Formula, Space group, System, Method, Remark, Result, observed
trigonal Mg-In compound Mg7In2, "P-31m, no. 162", -, GAM, -, volume 22.9 Å³ per atom, -
cubic lithium zinc silicide (Li2ZnSi), "F-43m, no. 216", "(110) facet, slab thickness = 8.5 Å", HSE, -, theoretical band gap 0.00 eV, -
rhombohedral Zn3BeTe3S, "R3m, no. 160", -, PET-MAD-S 1.6 (machine-learned potential), -, shear modulus (Hill average) 30.50 GPa; Young's modulus (Hill average) 77.30 GPa; highest zone-centre vibration of the computed cell 432.0 cm⁻¹; energy of mixing from BeZn3Te4 and BeZn3S4 in the P-43m structure 49.28 meV/atom; Poisson's ratio (Hill average) 0.267; longitudinal speed of sound in a polycrystal 4.285 km/s, -
GdP, Fm-3m, "(001) surface, 11.3 Å film", LDA (VWN), doubtful: it includes the strain energy of another functional's geometry, surface energy 0.94 J/m², -
Ca2AgAl7, C222, "Sn substituting for Al (site 4 of 5), 1 in 21", LDA, -, density of states within about 0.4 eV of the Fermi level 0.289 states/eV per atom, -
triclinic ordered Bi2S0.5Te2.5, "P1, no. 1", "Se_Te (site 5 of 5), 1 out of 15", r2SCAN+D3(BJ)-ATM, -, substitution energy -0.21 eV, -
Zn2In2S5, -, "neutral Zn vacancy (site 2 of 2) in a sheet, 36-atom cell", GGA-PBEsol, "doubtful: the moment doesn't fit the electron count, so bands are partly filled on this k-mesh", net spin moment of the cell 1.556 μB; largest spin moment on one atom 0.216 μB, -
monoclinic Pd-Au compound PdAu, "C2/m, no. 12", "Cu_Au, 1 out of 18", r²SCAN, -, substitution energy 0.03 eV, -
Ge2As2Te5, P-3m1, -, rev-vdW-DF2, -, theoretical widest gap near the Fermi level 0.329 eV; theoretical gap between filled and empty levels 0.329 eV, -
hexagonal palladium tin antimonide (Pd6SnSb2), "P-62m, no. 189", "(10-10) facet, slab thickness = 19.3 Å", GGA-PBEsol, -, theoretical band gap 0.00 eV, -
trigonal calcium magnesium germanide (CaMgGe), "P31m, no. 157", "neutral V_Ge (next to 3 Ca and 6 Mg), simulation box of 27 atoms", HSE, -, theoretical gap between filled and empty levels 0.000 eV, -
hexagonal Ta3Ti3GeSi2, "P-62m, no. 189", -, HSE, -, formation energy -0.67 eV per atom, -
Ba2Au3, R-3m, "(11-20) surface, 11.9 Å film", GGA-PBEsol, -, surface energy 0.64 J/m², -
Nb4InGaB2, P-6m2, "Zn substituting for Ga, 1 in 4", HISS, -, density of states within about 0.4 eV of the Fermi level 0.218 states/eV per atom, -
alpha2-trititanium aluminide, -, "Ir_Al, 1 out of 6", rev-vdW-DF2, doubtful: it includes the strain energy of another functional's geometry, substitution energy -0.04 eV, -
rhombohedral TaSe2 (tantalum diselenide), "R-3m, no. 166", "two-dimensional (2D) nanosheet, 1L", HSE06+D3(BJ), -, theoretical band gap 0.00 eV, "bulk TaSe2 (P63/mmc): band gap = 0 eV (a metal, no gap)"